[PBE0] vaterite-type LuBO3 (space group C2/c): calculated direct band gap = 8.20 eV, crystal density = 7.41 g cm⁻³, energy relative to competing phases = -55 meV/atom [measured: LuBO3 (phase not stated): density = 6.9 g/cm³]
[HSE06] Ag1 Sc1 Te4 V2 (space group P21/m): calculated direct band gap = 1.54 eV, crystal density = 6.15 g cm⁻³, energy relative to competing phases = 36 meV/atom
[HSE06] rock salt YN (space group Fm-3m): calculated direct band gap = 1.56 eV [measured: smallest direct gap = 1.45 eV (powder, optical absorption edge)]
[HSE06] Be6 Ge2 O12 Ti1 (space group P-1): calculated direct band gap = 5.96 eV
[HSE06] Al1 O4 Ta1 (space group Pbcn): calculated direct band gap = 5.07 eV, calculated band gap in the presence of spin-orbit coupling = 5.01 eV, crystal density = 7.55 g cm⁻³, energy relative to competing phases = 13 meV/atom [measured: density = 7.47 g/cm³ (alumotantite)]
[HSE06] Ba1 P2 Zn2 (space group P-3m1): calculated direct band gap = 1.61 eV, crystal density = 4.91 g cm⁻³, energy relative to competing phases = 30 meV/atom
[HSE06] O3 S1 Zr2 (space group P4/nmm): calculated direct band gap = 2.76 eV
[HSE06] (BF3)(CF4)2(SeF4) (space group P1): calculated direct band gap = 6.73 eV
[HSEsol] Li2TaNbRh2In2 (space group P-4m2): calculated direct band gap = 1.31 eV, crystal density = 9.92 g cm⁻³, energy relative to competing phases = 11 meV/atom
[HSE06] Gd2 O7 Ti2 (space group Fd-3m): calculated direct band gap = 4.49 eV, calculated band gap in the presence of spin-orbit coupling = 4.42 eV [measured: band gap = 3.5 eV (cubic pyrochlore)]
[HSE06] Cs1 Sb1 Sn1 (space group P63mc): calculated direct band gap = 0.63 eV
[HSE06] MgBe2O3 (space group Pnma): calculated direct band gap = 7.25 eV, crystal density = 2.95 g cm⁻³, energy relative to competing phases = 63 meV/atom
[r2SCANh] AgZnF5 (space group C2/c): calculated direct band gap = 1.84 eV, crystal density = 4.66 g cm⁻³, energy relative to competing phases = 11 meV/atom
[HSE06] Dy2 Mg1 O6 Ti1 (space group R3m) (remark: 4f levels left out): calculated direct band gap = 1.39 eV, calculated band gap in the presence of spin-orbit coupling = 1.06 eV
[r2SCANh] CdTiO3 (space group Pna21): calculated direct band gap = 3.73 eV, calculated band gap in the presence of spin-orbit coupling = 3.73 eV, crystal density = 6.33 g cm⁻³, energy relative to competing phases = 27 meV/atom [measured: CdTiO3 (orthorhombic, Pnma): density = 6.5 g/cm³ (298 K); CdTiO3 (Pnma): band gap = 2.8 eV (powder, diffuse reflectance)]
[HSE06] Hg5 O14 S4 (space group C2): calculated direct band gap = 2.47 eV, calculated band gap in the presence of spin-orbit coupling = 2.49 eV
[HSE06] Be1 Ga2 Ge1 N4 (space group P-42m): calculated direct band gap = 3.81 eV
[HSE06] Be1 Te3 Zn2 (space group Cmc21): calculated direct band gap = 2.62 eV, crystal density = 5.44 g cm⁻³, energy relative to competing phases = 13 meV/atom
[HSEsol] Ag1 Br1 F3 H1 Sr3 (space group Imm2): calculated direct band gap = 2.09 eV, crystal density = 4.63 g cm⁻³, energy relative to competing phases = 124 meV/atom
[HSE06] Ge1 Se1 (space group Pmc21): calculated direct band gap = 0.45 eV, calculated band gap in the presence of spin-orbit coupling = 0.43 eV [measured: Ge1 Se1 (Pnma): smallest direct gap = 1.15 eV (single crystal, room-temperature absorption); Ge1 Se1 (orthorhombic): band gap = 1.2 eV (approximate value)]
[HSE06] Al1 Li1 Si1 Te4 (space group Pm): calculated direct band gap = 0.75 eV
[HSE06] ordered W0.75Mo0.25Te2 (space group P63/mmc): calculated direct band gap = 1.44 eV, crystal density = 8.51 g cm⁻³, energy relative to competing phases = 22 meV/atom
[HSE06] La5Bi2Th3SbO8Te (space group P4mm): calculated direct band gap = 0.37 eV, crystal density = 8.30 g cm⁻³, energy relative to competing phases = 89 meV/atom
[HSE06] chalcopyrite ZnSiSb2: calculated direct band gap = 1.29 eV, crystal density = 5.07 g cm⁻³, energy relative to competing phases = 49 meV/atom
[HSE06] Be1 Ga2 N4 Th1 (space group P3121): calculated direct band gap = 2.49 eV
[HSE06] Cd2 Ge2 Li1 Na3 Se8 (space group P-4): calculated direct band gap = 2.61 eV, calculated band gap in the presence of spin-orbit coupling = 2.55 eV
[HSE06] Cu1 Sc1 Te2 (space group P3m1): calculated direct band gap = 1.62 eV, crystal density = 5.75 g cm⁻³, energy relative to competing phases = 33 meV/atom
[HSE06] F10 Hf2 O2 Sr2 (space group C2/m): calculated direct band gap = 5.90 eV
[HSE06] Be2 Ge1 N4 Si1 (space group Pc): calculated direct band gap = 6.17 eV, calculated band gap in the presence of spin-orbit coupling = 6.10 eV, crystal density = 4.17 g cm⁻³, energy relative to competing phases = 3 meV/atom
[HSE06] La2 Mo3 O12 (space group C2/c): calculated direct band gap = 5.26 eV, crystal density = 4.82 g cm⁻³, energy relative to competing phases = 21 meV/atom [measured: band gap = 3.6 eV (crystalline La2 Mo3 O12 with isolated MoO4 tetrahedra, powder, diffuse reflectance), density = 4.77 g/cm³ (289 K)]
[HSE06] As2 Mn1 (space group I212121): calculated direct band gap = 1.29 eV, calculated band gap in the presence of spin-orbit coupling = 1.25 eV
[HSE06+D3] GeSbTe3 (space group R-3): calculated direct band gap = 0.38 eV, crystal density = 6.33 g cm⁻³, energy relative to competing phases = 8 meV/atom